cubic barium chloride in Fm-3m | DFT (PBE) | conduction-band effective mass 0.40 m0
PtNiGeSi in P21/m, +4.5% shear strain between [001] and [010] | SevenNet-l3i5 (machine-learned potential) | total energy per atom referenced to zero strain 1.719 meV per atom | stress in shear 0.865 GPa
zinc-blende SiGe in F-43m, -2% uniaxial strain along [111] | PET-OMAD-S (machine-learned potential) | total energy per atom referenced to zero strain 3.458 meV per atom | uniaxial stress σ (positive in tension) -2.710 GPa
BaCaZr2O6 in I-42m | DFT (PBEsol) (remark: without LO-TO splitting) | ω_max(Γ) 783 cm⁻¹
Pb2ScNbO6 in P4/mmm | DFT (PBE) (remark: doubtful: it includes the strain energy of another functional's geometry) | ΔH_f -2.26 eV per atom
rutile titanium dioxide, -1% (001) biaxial strain | r2SCAN+D3(BJ) | static ε_r 226.4 [experimental value: unstrained TiO2 (rutile, P42/mnm): static permittivity 90 (microwave substrate)]
beta-tin | DFT (r2SCAN) | V/N 27.6 Å³/atom [experimental value: volume 27.05 Å³/atom (diffraction)]
Ga₂SbPAs₂ in I-4m2 | DFT (PBEsol) | theoretical density 4.938 g/cc | avg. NN distance r_NN 2.473 Å | lattice parameter a 3.988 Å | c lattice constant 18.70 Å | avg. NN distance at the Sb site (4 neighbors) 2.783 Å
Y₂CoGa₈ in P4/mmm, -2% uniaxial strain parallel to [001] | DFT (PBE) | DOS within ~0.4 eV of E_F 0.366 states/eV per atom | total energy per atom referenced to zero strain 2.845 meV per atom | uniaxial stress σ (positive in tension) -2.482 GPa
arsenic triiodide in P6₃ | DFT (LDA) (remark: without LO-TO splitting) | ω_max(Γ) 191 cm⁻¹ [experimental value: AsI3 (R-3): highest zone-centre phonon 216 cm⁻¹ (solid-state vibrational spectra)]
MgCdZn2Te4 in P3m1 | AM05 | theoretical direct band gap 0.800 eV
ZrSn3Se5Te3 in P3m1, on the lattice of ZrPt3Se5Te3 | rev-vdW-DF2 (remark: doubtful: the average over energy may be far from the value at the Fermi level itself, and can even change the other way) | DOS within ~0.4 eV of E_F 0.419 states/eV per atom
Ge₂STe in Pm | DFT (PBE) (remark: without LO-TO splitting) | ω_max(Γ) 256 cm⁻¹
MgZnO₂ in P-6m2 | GW (G0W0@PBE) | theoretical direct band gap 3.755 eV [experimental value: MgZnO2 (alloy, P63mc): band gap 4.5 eV (film)]
Al₅InP₆ in P31m | DFT (PBEsol) | ΔH_f -0.51 eV per atom
HfZr₂TiO₈ in I-42m, +1% uniaxial strain parallel to [110] | DFT (r2SCAN) | V/N 11.0 Å³/atom
4H-ZnS in P63mc | r2SCAN+D4 (remark: without LO-TO splitting) | ω_max(Γ) 345 cm⁻¹ [experimental value: ZnS (F-43m): highest zone-centre phonon 276.9 cm⁻¹ (inelastic neutron scattering at room temperature)]
HfZrTi2O8 in Cm | DFT (r2SCAN) | static ε_r 19.6
CdSnO2 in P4/nmm | r2SCAN+rVV10 | DOS within ~0.2 eV of E_F 0.171 states/eV per atom
PtPdSe₂S₂, 2D form, uniaxial strain ε_xx = +1.5%, x ∥ shortest lattice vector | DFT (r2SCAN) (remark: doubtful) | ionization energy 5.92 eV
HfZrSe₂Te₂ in P2/m | r2SCAN+D3(BJ) | minimum distance from Te to its nearest neighbors 2.876 Å | longest Te–X distance (X = first-shell neighbor) 2.895 Å
zinc aluminate spinel in Fd-3m, -2.4% (001) biaxial strain | DFT (r2SCAN) | theoretical band-gap energy 4.93 eV
HfSn₃S₈ in P-4m2 | SevenNet-0 (machine-learned potential) (remark: without LO-TO splitting) | ω_max(Γ) 363 cm⁻¹
PtNiSi₂ in P4mm, +3% uniaxial strain parallel to [100] | DFT (r2SCAN) | DOS within ~0.2 eV of E_F 0.250 states/eV per atom | mean carrier speed at the Fermi energy 5.736 10⁵ m/s | total energy per atom referenced to zero strain 3.139 meV per atom | uniaxial stress σ (positive in tension) 2.688 GPa
Cd2ZnTe3 in Imm2, +1.5% uniaxial strain along [001] | MACE-MPA-0 (machine-learned potential) (remark: without LO-TO splitting) | ω_max(Γ) 158 cm⁻¹
Th₂N₂S in I4/mmm | DFT (r2SCAN) (remark: without LO-TO splitting) | ω_max(Γ) 584 cm⁻¹
KEuHfNbO₆ in P4/nmm | DFT (r2SCAN) (remark: doubtful: it includes the strain energy of another functional's geometry) | energy relative to the ordered F-43m structure 15.08 meV per atom
SnGe in P63mc | MACE-MPA-0 (machine-learned potential) | ΔH_f 0.01 eV per atom
rock-salt hafnium carbide | DFT (r2SCAN) | V/N 12.6 Å³/atom
GeSiCSn in Pmn2₁, uniaxially strained by +3% along [100], zero transverse strain | SevenNet-l3i5 (machine-learned potential) | total energy per atom referenced to zero strain 8.405 meV per atom | uniaxial stress σ (positive in tension) 5.014 GPa
boron nitride in P6₃/mmc, +1% (0001) biaxial strain | vdW-DF-cx | V/N 9.0 Å³/atom [experimental value: unstrained BN (P63/mmc): volume 9.04 Å³/atom (diffraction)]
monoclinic zirconium molybdate in C2/c, +1.5% (010) biaxial strain | PBE+U | theoretical direct band gap 3.154 eV